{"compound": "Fe2AlB2", "space_group": "Cmmm", "system": "-1% biaxial strain in the (100) plane", "method": "GGA-PBE", "longest Al bond length in the first coordination shell [Å]": 2.252, "out-of-plane strain normal to (100) [%]": 0.629}
{"compound": "GeSi3", "space_group": "Cmcm", "system": "+4.5% uniaxial strain along [001], other dimensions held", "method": "r²SCAN", "average nearest-neighbor distance ⟨dNN⟩ [Å]": 2.379, "shortest bond length from Ge to its first coordination sphere [Å]": 2.422, "longest Ge bond length in the first coordination shell [Å]": 2.450}
{"compound": "Ga2La", "space_group": "P6/mmm", "system": "constrained to the SrGa2 lattice", "method": "GGA-PBEsol", "average nearest-neighbor distance ⟨dNN⟩ [Å]": 2.791, "⟨dNN⟩ (La site, 12-fold coordination) [Å]": 3.419}
{"compound": "GeSn3S5Se3", "space_group": "Pm", "system": "+0.8% isotropic strain within the (001) plane", "method": "PBE0@PBE", "computed bandgap [eV]": 1.80}
{"compound": "WS2", "space_group": "P6_3/mmc", "system": "uniaxial [1-100] strain of +4.5%, laterally clamped", "method": "HSE", "computed smallest valence-to-conduction band gap at the same k-point [eV]": 2.000, "observed": "WS2 (P63/mmc): smallest direct gap = 1.97 eV (roughly, as the A exciton's energy, at an unstated temperature, by spectroscopic ellipsometry, on exfoliated multilayer flakes)"}
{"compound": "FeBiO3", "space_group": "R3c", "method": "GGA-PBEsol", "remark": "not the ground state", "cell volume per atom [Å³ per atom]": 11.5, "observed": "volume = 12.40 Å³/atom (10 K, diffraction)"}
{"compound": "Bi4CrMo", "space_group": "C2", "system": "+1% axial strain in the [001] direction", "method": "GGA-PBEsol", "total magnetic moment per atom [μ_B/atom]": 0.00}
{"compound": "ZnTl3Cl5", "space_group": "I4/mcm", "method": "LDA", "effective mass of electrons [m_0]": 0.77}
{"compound": "Ni3Pt3Fe2", "space_group": "P-4m2", "method": "PET-OMat-S (machine-learned potential)", "lowest zone-center optical phonon frequency (negative if imaginary) [cm-1]": 90.08}
{"compound": "PtCo5Fe6", "space_group": "Pmmm", "method": "EAM (force field)", "bulk elastic modulus [GPa]": 204}
{"compound": "Hf2LaKO6", "space_group": "Fm-3m", "system": "6 GPa", "method": "GGA-PBE", "computed smallest valence-to-conduction band gap at the same k-point [eV]": 2.792}
{"compound": "Zr2AlCuO6", "space_group": "Pmm2", "system": "5 GPa", "method": "GGA-PBEsol", "a [Å]": 3.318, "unit cell dimension b [Å]": 9.065, "unit cell dimension c [Å]": 3.969, "calculated density [g/cm3]": 5.133, "average nearest-neighbor distance ⟨dNN⟩ [Å]": 1.923, "⟨dNN⟩ (Cu site, 8-fold coordination) [Å]": 2.477}